DFT results

compound & symmetry & case & experiment & method & remark & result \\
\hline
Ta2WSi6 & C222 & (001) surface, 6.5 Å film & - & GGA-PBE & - & work function 4.14 eV \\
Cd3S2Se & Imm2 & (010) surface, 18.8 Å film & - & TPSS & doubtful: it includes the strain energy of another functional's geometry & surface energy 0.34 J/m² \\
Janus SnSSe & P3m1, trigonal & two-dimensional crystal, 1 layer & - & r²SCAN+rVV10 & - & cleavage energy 0.27 J/m² \\
ordered Sc$_{0.25}$Al$_{0.75}$N & Cm, monoclinic & (0 1 0) surface plane, 8.1 Å film & - & LDA & doubtful: it includes the strain energy of another functional's geometry & surface energy 1.97 J/m² \\
W$_{6}$Zr & Fmmm, orthorhombic & - & - & GGA-PBE & - & calculated band gap 0.00 eV \\
Cs3Cd2PbF9 & P-3m1 & - & - & r²SCAN & - & density 5.706 g/cm³; mean distance to the nearest neighbour 2.446 Å; lattice constant a 6.494 Å; lattice constant c 7.981 Å; mean distance from Pb to its 6 nearest neighbours 2.416 Å; mean distance from Cd to its 6 nearest neighbours 2.241 Å \\
Ga5AlN6 & Cm & - & - & GGA-PBEsol & - & lattice constant a 10.50 Å; lattice constant b 3.168 Å; lattice constant c 8.952 Å \\
AlLaO$_{3}$ & Imma, orthorhombic & - & - & GGA-PBEsol & - & lattice constant a 5.339 Å; lattice constant b 7.539 Å; lattice constant c 5.362 Å \\
GaInAsSb & R3m, rhombohedral & P$_{As}$, under +1.5% of biaxial strain in the (0001) plane (on the ordered crystal's own axes), 1 in 7 & - & LDA & - & substitution energy 0.18 eV \\
Zn₃SSeTe & Cm, no. 8 & (010)-oriented surface, 8.2-Å-thick slab & - & PBE+D3(BJ) & doubtful: it includes the strain energy of another functional's geometry & surface energy 0.49 J/m² \\
Nb$_{5}$TaAsP$_{5}$ & Cm, monoclinic & V$_{P}^{×}$ (site 1 of 5), 36-atom cell & - & GGA-PBEsol & - & mean outward shift of the defect site's first shell of neighbours 0.009 Å; largest shift of a host atom 0.045 Å \\
CoIr & R-3m, rhombohedral & (11-20) surface plane, 5.2 Å film & - & GGA-PBE & - & work function 4.56 eV \\
Ni2GeSi & P21/m & (010) surface, 6.8 Å film & - & GGA-PBEsol & - & work function 4.70 eV \\
Mn2Fe2Co & Cm & (010) surface, 4.8 Å film & - & vdW-DF-cx & doubtful & net magnetic moment 1.24 μB per atom \\
NiPt$_{2}$CoSi$_{4}$ & Pm, monoclinic & under +0.5% of biaxial strain in the (001) plane (on the ordered crystal's own axes) & - & LDA & - & density of states within about 0.4 eV of the Fermi level 0.276 states/eV per atom \\
NbWS$_{2}$Se$_{2}$ & P3m1, trigonal & V$_{Se}^{×}$ (next to 3 Nb), 24-atom cell & - & optB86b-vdW & - & density of states within about 0.4 eV of the Fermi level 0.265 states/eV per atom \\
Ga6Te5S & - & sheet & - & PBE+D3 & doubtful & electron affinity 3.95 eV \\
ordered Cd$_{0.5}$Hg$_{0.5}$Te & P3m1, trigonal & (11-20) surface plane, 4.6 Å film & - & PBE+D3(BJ) & doubtful: it includes the strain energy of another functional's geometry & surface energy 0.36 J/m² \\
ordered Sn$_{0.375}$Si$_{0.625}$ & P-43m, cubic & - & - & GGA-PBEsol & - & mean electron effective mass 0.17 electron masses \\
zinc-blende AlP & - & (1 1 0) surface plane, 5.8 Å film & bulk AlP (F-43m): smallest direct gap = 3.62 eV (experimental value from Madelung's handbook) & HSE06 & - & calculated smallest direct gap 1.236 eV \\
MoW$_{2}$Ta$_{2}$ & I4mm, tetragonal & (1 1 0) surface plane, 6.8 Å film & - & GGA-PBE & - & calculated band gap 0.00 eV \\
SnIn$_{3}$Ag$_{3}$Cu & Pmm2, orthorhombic & - & - & GGA-PBE & - & calculated band gap 0.00 eV \\
BiIn & P4/nmm, tetragonal & - & - & LDA & - & density of states within about 0.4 eV of the Fermi level 0.338 states/eV per atom \\
Ti$_{2}$Si$_{3}$C$_{5}$ & R3m, rhombohedral & V$_{Ti}^{×}$ (site 1 of 2), 40-atom cell, from the pure elements & - & SevenNet-l3i5+D3(BJ) (machine-learned potential) & - & formation energy 6.12 eV \\
HgTe & F-43m, cubic & (1 1 0) surface plane, 9.4 Å film & bulk HgTe (F-43m): band gap = 0 eV (a semimetal, at an unstated temperature) & HSE06 & - & calculated smallest direct gap 1.236 eV \\
ZnS & I-4m2, tetragonal & Li$_{i}^{×}$, under -1.5% of biaxial strain in the (001) plane, 32-atom cell & undoped ZnS (phase not stated): band gap = 3.54 eV (300 K, direct) & AM05 & - & calculated widest gap near the Fermi level 2.006 eV; calculated gap between filled and empty levels 0.000 eV \\
HfZrS2Te2 & Pm & - & - & r²SCAN+D3(BJ) & - & formation energy -1.42 eV per atom \\
ordered Ta$_{0.5}$Nb$_{0.5}$Ga$_{3}$ & P4/mmm, tetragonal & Cd$_{Ga}$ (next to 8 Ga and 4 Ta), 1 in 24 & - & GGA-PBEsol & - & density of states within about 0.4 eV of the Fermi level 0.203 states/eV per atom \\
Hg$_{2}$CdTe$_{3}$ & - & (010)-oriented film, about 14 Å thick ({110} on the underlying cubic axes), with S for the outermost Te & - & GGA-PBE & - & ionization potential 5.18 eV \\
α-ZrSi & Pnma & (100) surface, 6.9 Å film & - & optB88-vdW & - & work function 3.09 eV \\
GaB$_{2}$N$_{3}$ & Imm2, orthorhombic & (1 0 0) surface plane, 4.1 Å film & - & GGA-PBEsol & - & electron affinity 4.73 eV \\
ordered Sc$_{0.6}$Al$_{0.4}$N & C2/m, monoclinic & - & - & PET-OMAD-S (machine-learned potential) & - & volume 10.1 Å³ per atom \\